Computed values

Compound, Space group, System, Functional, Remark, Result, lab value
ordered Cd0.75Zn0.25S0.75Se0.25, P3m1, -, MVS, -, calculated smallest valence-to-conduction band gap at the same k-point 1.918 eV, -
MgTiCu4, F-43m, -, hybrid DFT (HSE06), -, density of states N(E) averaged over approximately EF ± 0.2 eV 0.403 states/eV per atom; Hill shear modulus 47.18 GPa; Young's modulus (Voigt–Reuss–Hill average) 124.3 GPa; stiffness matrix element C11 165.0 GPa; stiffness matrix element C12 87.33 GPa; stiffness matrix element C44 53.74 GPa, -
B2 RuAl, -, -, WC, -, density of states N(E) averaged over approximately EF ± 0.2 eV 0.787 states/eV per atom; Fermi-surface average of vF 5.610 10⁵ m/s, -
GeSiC2, P-4m2, at 2 GPa, hybrid DFT (HSE06), -, calculated Eg 2.31 eV, -
CaSnSe2, P4/mmm, -, DFT-PBEsol, -, formation enthalpy -1.25 eV per atom, -
ordered Si0.5Ge0.5, P3m1, -, DFT (r2SCAN), -, lowest zone-centre optic mode frequency (negative when imaginary) 67.51 cm^-1, -
ordered Ga0.25Al0.75N, P3m1, "+1.5% [0001] uniaxial strain, lateral dimensions fixed", DFT-PBEsol, -, calculated Eg 3.10 eV, "Ga0.25Al0.75N (alloy, wurtzite, P63mc): band gap = 5.25 eV (film, 300 K, deep-UV photoluminescence)"
AlIn2GaTe2SeS, Cm, -, HSE06+D3(BJ), -, formation enthalpy -0.52 eV per atom, -
Mg2PN3, Cmc21, +1% biaxial strain in the (100) plane, DFT-PBEsol, -, εs 9.8, -
ZrPtS3Se, Cm, -, optB86b-vdW, doubtful: the gap is so narrow that the bands may be inverted, CBM effective mass 0.48 mₑ, -
Ca2PtN2, I4/mmm, -, r2SCAN+rVV10, -, density of states N(E) averaged over approximately EF ± 0.2 eV 0.764 states/eV per atom, -
ilmenite-type MgGeO3, R-3, -1.5% biaxial strain in the (10-10) plane, hybrid DFT (HSE06), -, unit-cell edge length c 13.54 angstrom; ρ_calc 5.081 g/cm³; avg. NN distance rNN 1.877 angstrom; shortest bond length from Mg to its first coordination sphere 1.990 angstrom; maximum first-shell Mg–neighbour separation r_max 2.181 angstrom; lattice strain Δd/d0 of the (10-10) planes 0.967 %, "unstrained MgGeO3 (ilmenite, R-3): a = 4.936, c = 13.76 Å, density = 4.97 g/cm³"
ordered InAs0.75P0.25, Pm-3m, -, hybrid DFT (HSE06), -, V/N 22.3 Å^3/atom, -
Ca3N2, P-3m1, "biaxial ε∥ = +1.2%, (10-10) plane", SOGGA, -, V/N 17.0 Å^3/atom, -
CaAl2O4, P21/m, "biaxial ε∥ = +0.8%, (001) plane", hybrid DFT (HSE06), without LO-TO splitting, top zone-centre optical mode 729 cm^-1, -
W2P3, P63/mmc, -, DFT (LDA), -, formation enthalpy -0.23 eV per atom, -
TiWRhGa, Imm2, -, DFT (LDA), -, density of states N(E) averaged over approximately EF ± 0.4 eV 1.227 states/eV per atom, -
CaRhAs, P-6m2, -, SevenNet-l3i5 (machine-learned potential), -, V/N 21.2 Å^3/atom, -
RhSn, P213, -, HSE03, -, density of states N(E) averaged over approximately EF ± 0.2 eV 0.213 states/eV per atom, -
NbV2Mn3Al6, Imm2, -, DFT-PBEsol, -, shear sound speed (polycrystalline) 3.341 km/s; ΘD (elastic) 474.6 K, -
ordered Rb0.5Li0.5Br, P4/nmm, -, WC, -, CBM effective mass 0.36 mₑ, -
tetragonal YSF, -, -, hybrid DFT (HSE06), -, calculated Eg 2.24 eV, -
Ca2PdPt3, R-3m, -, DFT (r2SCAN), -, shear sound speed (polycrystalline) 2.232 km/s; ΘD (elastic) 280.3 K, -
ordered LiGaS1.5Se0.5, C2, -, DFT-PBEsol, -, V/N 20.5 Å^3/atom, -
ordered Sn0.375Si0.625, I-42m, -, GFN1-xTB (tight binding), -, lowest zone-centre optic mode frequency (negative when imaginary) 32.66 cm^-1, -
KSnFI2, P21/m, "biaxial ε∥ = +1.5%, (001) plane", rVV10, without LO-TO splitting, top zone-centre optical mode 369 cm^-1, -
Sr2ZnCdO2Te2, Cm, -, DFT (r2SCAN), -, εs 11.9, -
AcCuOTe, P4/nmm, -1% biaxial strain in the (001) plane, DFT (r2SCAN), -, a-axis lattice constant 4.248 angstrom; unit-cell edge length c 9.609 angstrom; ρ_calc 8.317 g/cm³; avg. NN distance rNN 2.564 angstrom; shortest bond length from Te to its first coordination sphere 2.652 angstrom; maximum first-shell Te–neighbour separation r_max 2.652 angstrom, -
Mn2FeSi, F-43m, -, DFT (r2SCAN), "not the ground state; doubtful: the run may have ended in a false, metastable or unconverged electronic or spin state; without LO-TO splitting", top zone-centre optical mode 334 cm^-1, -
HfSeH2, R3m, "biaxial ε∥ = -2.25%, (0001) plane", BLYP, without LO-TO splitting, top zone-centre optical mode 1425 cm^-1, -
orthorhombic AgCNS, Pnnm, "biaxial ε∥ = -3%, (001) plane", hybrid DFT (HSE06), -, calculated Eg 3.43 eV, "AgCNS (C2/c): band gap = 3.4 eV (powder, nanostructure, diffuse reflectance)"
Ag2Sn3, P-3m1, at the lattice parameters of Ag2In3, MACE-MPA-0 (machine-learned potential), without LO-TO splitting, top zone-centre optical mode 138 cm^-1, -